First-principles data

formula  symmetry  system  method  remark  result  lab value
rock-salt quicklime  -  Si_O defect, substituted fraction x = 1/16  MS1  -  calculated widest gap near the Fermi level 1.558 eV; calculated gap between filled and empty levels 0.000 eV  undoped CaO (NaCl type, Fm-3m): band gap 7.0 eV (approximate value)
As5Ga2In6P3  No. 1  Va_Ga^{0} defect (next to 1 As and 3 P), calculated in a cell of 32 atoms  HSE  -  calculated widest gap near the Fermi level 0.708 eV; calculated gap between filled and empty levels 0.000 eV  -
V4O9N  P1  close pair  HSE06+D3(BJ)  -  calculated widest gap near the Fermi level 2.796 eV; calculated gap between filled and empty levels 2.796 eV; net spin moment of the cell 2 μB; largest spin moment on one atom 1.344 μB  -
Mo3Se10W2  -  Ta_Mo defect (site 3 of 3) in a sheet, x_Ta = 16.7%  HSE  -  calculated widest gap near the Fermi level 1.876 eV; calculated gap between filled and empty levels 0.000 eV  -
Ag2In2SeTe3  No. 5  -  r²SCANh  -  calculated widest gap near the Fermi level 1.054 eV; calculated gap between filled and empty levels 1.054 eV  -
CaWO4  I41/a  Mn substituting for W, 25% Mn  GGA-PBEsol  doubtful  calculated widest gap near the Fermi level 1.483 eV  -
3R β-CCuNS  -  Al_Cu defect, substituted fraction x = 1/8  DD-r²SCANH  -  calculated widest gap near the Fermi level 1.909 eV; calculated gap between filled and empty levels 1.909 eV  undoped CCuNS (beta, hexagonal (rhombohedral), R3m): band gap 3.6 eV (powder, UV-visible absorption)
CdCsLaTe3  No. 63  Va_La^{0} defect, calculated in a cell of 36 atoms  B1WC  doubtful  calculated widest gap near the Fermi level 0.670 eV  -
Ca3Y3AgS8  R-3m  neutral Ag-on-Y antisite, 30-atom cell  HSE  -  calculated widest gap near the Fermi level 0.699 eV; calculated gap between filled and empty levels 0.419 eV  -
orthorhombic zinc silicon nitride  -  -  DSH  -  calculated widest gap near the Fermi level 5.511 eV; calculated gap between filled and empty levels 5.511 eV  -
K2S4SrZn2  No. 12  -  HSEsol  -  calculated widest gap near the Fermi level 3.095 eV; calculated gap between filled and empty levels 3.095 eV  -
Li4NbFe3O12  P2  neutral Li vacancy (site 4 of 4), 40-atom cell  HSE12  not the ground state  calculated widest gap near the Fermi level 1.117 eV; calculated gap between filled and empty levels 1.117 eV; net spin moment of the cell 19 μB; largest spin moment on one atom 2.901 μB  -
Bi2Ge3O9  No. 176  Se_Ge defect, substituted fraction x = 1/6  DSH  -  calculated widest gap near the Fermi level 5.456 eV; calculated gap between filled and empty levels 5.456 eV  -
Br2I2Zr  No. 2  vanadium substitutional on Zr, substituted fraction x = 1/6  HSE06+D3(BJ)  doubtful  calculated widest gap near the Fermi level 1.500 eV  -
H2O5SZn  No. 15  -  r²SCAN  -  calculated widest gap near the Fermi level 5.246 eV; calculated gap between filled and empty levels 5.246 eV  -
CaAl2O4 (monocalcium aluminate)  No. 11  Sn_Al defect (site 1 of 2), substituted fraction x = 1/8  CAM-B3LYP  doubtful  calculated widest gap near the Fermi level 4.105 eV  -